Formula & Symmetry & lab value & Method & Remark & ΔH$_f$ [eV/atom] \\
\hline
Ga$_2$Ru & Fddd & formation enthalpy -123 kJ/mol (give or take 0.017, by direct synthesis calorimetry) & HSE & - & -0.56 \\
Zr$_3$Se$_4$ & C2/m & - & HSE & doubtful: it includes the strain energy of another functional's geometry & -1.50 \\
Ga6Te5Se & Cm & - & r2SCAN+D4 & - & -0.46 \\
AlGa$_6$N$_7$ & R3m & - & r²SCAN & - & -0.78 \\